Calculated properties

[MACE-MPA-0 (machine-learned potential)] AlTaO4 (space group C2/m): volume = 12.2 Å³ per atom [lab value: volume = 11.73 Å³/atom (diffraction)]
[PBE+U] orthorhombic ZrHf₃O₈ (space group C222, #21): mean electron mass = 0.64 electron masses
[GGA-PBE] rutile GeO₂ (space group P4₂/mnm, #136), (001) face, 7.2-Å-thick slab: ionization potential = 6.78 eV
[r²SCAN] rhombohedral TiTaCN (space group R3m, #160), (11-20) face, 4.6-Å-thick slab: density of states within about 0.2 eV of the Fermi level = 0.437 states/eV per atom